First-principles data

With HISS, we obtain for Sr₂Ir₂GaSi (space group #99) a theoretical band gap of 0.00 eV.

Calculations on GaSbNP (space group #156) with PET-OMAD-S (machine-learned potential) yield a shear modulus (Hill average) of 26.10 GPa, a Young's modulus (Hill average) of 69.50 GPa, an elastic constant C11 of 118.8 GPa, an elastic constant C12 of 62.23 GPa, an elastic constant C13 of 35.17 GPa and an elastic constant C33 of 117.9 GPa.

Calculations on ilmenite-type ZnTiO₃ (space group #148) with B3LYP yield a theoretical smallest direct gap of 5.044 eV. Measurements on it find a band gap of 3.1 eV.

With r²SCAN, we obtain for TiAlSe (space group #129) a formation energy of -0.71 eV/atom.

With HSE06, we obtain for Ta₃Ir₅ (space group #38) (at a pressure of 12 GPa) a theoretical band gap of 0.00 eV.

With HSE06, we obtain for Mg₃Zr₄Al (space group #123) a theoretical band gap of 0.00 eV.

With PBEsol, we obtain for BaYAgSe₃ (space group #63) (remark: without LO-TO splitting) a highest zone-center phonon frequency of 193 cm-1.

With mBEEF, we obtain for MgZnS2 (space group P3m1) (at 4 GPa) a theoretical smallest direct gap of 3.536 eV.

With PBEsol+DMFT, we obtain for NbIrZn (space group #63) a largest lasting moment of a d shell in the paramagnet of 0.102 μB, a largest instantaneous moment of a d shell of 1.717 μB and a mass enhancement of the quasiparticles of 1.065.

Calculations on In₃AlPSb₃ (space group #38) with HSE12s yield a mean electron effective mass of 0.05 m_e.

With r2SCAN+D3(BJ)-ATM, we obtain for In₅PAs₃Sb (space group #44) a formation energy of -0.32 eV/atom.

With r²SCAN, we obtain for tetragonal zircon BiVO4 (space group I41/amd) (-1.6% biaxial strain in the (001) plane) a strain normal to the (001) plane of 1.086 %.

Calculations on In₄P₃Sb (space group #160) with PET-MAD-S 1.6 (machine-learned potential) yield a lowest optical phonon at the zone centre (negative if imaginary) of 35.07 cm⁻¹.

With r²SCAN, we obtain for SrCO₃ (space group #44) a volume of 13.7 Å³/atom. Experiment gives SrCO3 (Pnma) a volume of 12.95 Å³/atom (diffraction).

With PET-OMat-S (machine-learned potential), we obtain for MoRu₂Ni₂ (space group #107) (shear strain of +4.5% between the [001] and [110] directions) (remark: without LO-TO splitting) a highest zone-center phonon frequency of 250 cm-1.

With PBEsol, we obtain for Ti₃Mn₂Fe (space group #123) (biaxial ε∥ = -1.5%, (001) plane) a net magnetic moment of 0.00 μB/atom.